Tl2CdSnTe4 (space group I-42m) (-1.5% uniaxial strain along [110]) was studied in PBE0@PBE, where its calculated bandgap energy equals 1.5 eV.

MnNiP (space group P-62m, #189) (biaxially strained by +0.8% in the (10-10) plane) was studied in PBEsol, where its calculated bandgap energy equals 0.0 eV.

Within revPBE, PtPd (space group I41/amd, #141) (+2.4% shear, axes [001] and [110]) is found to have a calculated bandgap energy of 0.0 eV.

Within PBE, ZrO2 (zirconium dioxide) (space group Fm-3m, #225) is found to have a calculated bandgap energy of 3.5 eV. Measurements on it find a band gap of 5.8 eV (cubic fluorite, indirect).

Within HSE06@PBE, SrBiO2I (space group Cmcm, #63) (-1% [100] uniaxial strain) is found to have a calculated bandgap energy of 3.8 eV.

Within HSE06@PBE, WMoS2Se2 (space group P3m1, #156) is found to have a calculated bandgap energy of 1.1 eV. Experimentally, WMoS2Se2 (alloy, P63/mmc) has an optical gap of 1.74 eV (nanostructure, UV-Vis absorbance).

Ga6P2AsSb3 (space group Pm) (-2.4% biaxial strain in the (001) plane, other dimensions held) was studied in PBEsol, where its calculated bandgap energy equals 0.0 eV.

AlGaZnO4 (space group R3m, #160) was studied in HSE06, where its calculated bandgap energy equals 3.8 eV.

Sr2TiZrO6 (space group P4/mmm, #123) was studied in HSE06, where its calculated bandgap energy equals 3.8 eV.

HfZrO4 (space group Cmmm) was studied in GW (G0W0 from PBE), where its calculated bandgap energy equals 5.2 eV.

ordered Sn0.5Ge0.5 (space group Imm2, #44) was studied in vdW-DF-C09, where its calculated bandgap energy equals 0.0 eV.

CoPS3 (cobalt phosphorus trisulfide) (space group C2, #5) was studied in r²SCAN+rVV10 (remark: not the ground state), where its calculated bandgap energy equals 0.3 eV.

Within HSE06@PBE, SnC2O6 (space group C222) (at 2.5 GPa) is found to have a calculated bandgap energy of 3.7 eV.

Within HSE06, PaOBr3 (protactinium oxytribromide) (space group C2/m, #12) is found to have a calculated bandgap energy of 3.1 eV.

Within GW (G0W0 from PBE), Mo2S2SeTe (space group P3m1, #156) ([0001] axis strained by +2%, remaining dimensions unchanged) (remark: doubtful) is found to have a calculated bandgap energy of 0.9 eV.

Within r²SCAN+rVV10, BP (boron phosphide) (space group R3m, #160) is found to have a calculated bandgap energy of 1.0 eV. When BP (F-43m) is measured, the band gap is 2.1 eV (indirect).

SrCeO3 (strontium cerate) (space group P3m1, #156) (+2.4% (0001) biaxial strain, out-of-plane dimension fixed) was studied in PBEsol, where its calculated bandgap energy equals 1.8 eV.

Within TPSS, MgCuSnGeO6 (space group R3, #146) is found to have a calculated bandgap energy of 0.0 eV.

Within r²SCAN, Ag3AsO3 (space group R3c, #161) (biaxially strained by +2% in the (0001) plane) is found to have a calculated bandgap energy of 2.3 eV.

Within GW (G0W0 from PBEsol), Mg2CdZnO4 (space group P3m1, #156) (at 1.5 GPa) is found to have a calculated bandgap energy of 2.2 eV.

SnSi5C6 (space group P3m1, #156) was studied in GLLB-SC, where its calculated bandgap energy equals 1.6 eV.

Within PBE, Hf3MoN2 (space group Amm2, #38) ([001] axis strained by +3.6%, remaining dimensions unchanged) is found to have a calculated bandgap energy of 0.0 eV.

rutile stannic oxide was studied in PBEsol, where its calculated bandgap energy equals 1.0 eV. Experiment gives SnO2 (P42/mnm) a band gap of 3.6 eV (tetragonal).

LiAgAuSn (space group F-43m, #216) was studied in PBEsol, where its calculated bandgap energy equals 0.0 eV.

cubic SrTiO3 (space group Pm-3m) (+4.5% biaxial strain in the (001) plane) was studied in HSE06, where its calculated bandgap energy equals 3.1 eV. In the lab, unstrained SrTiO3 (Pm-3m) shows a band gap of 3.2 eV (bulk).

Within PBEsol, HfC (hafnium monocarbide) (space group Fm-3m, #225) (lattice parameters set to TiC values) is found to have a calculated bandgap energy of 0.0 eV.

Within AM05, TaAg (space group Cmmm, #65) is found to have a calculated bandgap energy of 0.0 eV.

MoZr2TiSi8 (space group Amm2) was studied in LAK, where its calculated bandgap energy equals 0.0 eV.

Within HSE06@PBE, Sn3S2Se (space group C2/m) (+2% uniaxial strain along [001], other dimensions held) is found to have a calculated bandgap energy of 0.7 eV.

ordered Ga0.5Al0.5As (space group P-4m2, #115) (lattice parameters set to GaAlP2 values) was studied in HSE06@PBE, where its calculated bandgap energy equals 1.9 eV.

WMo3S7Se (space group P3m1, #156) (biaxially strained by +1% in the (0001) plane) was studied in HSE06@PBE, where its calculated bandgap energy equals 1.0 eV.

1T-hafnium disulphide (biaxially strained by +1.5% in the (0001) plane) was studied in r²SCAN, where its calculated bandgap energy equals 1.0 eV. As measured, unstrained HfS2 (P-3m1) has a band gap of 1.96 eV (indirect).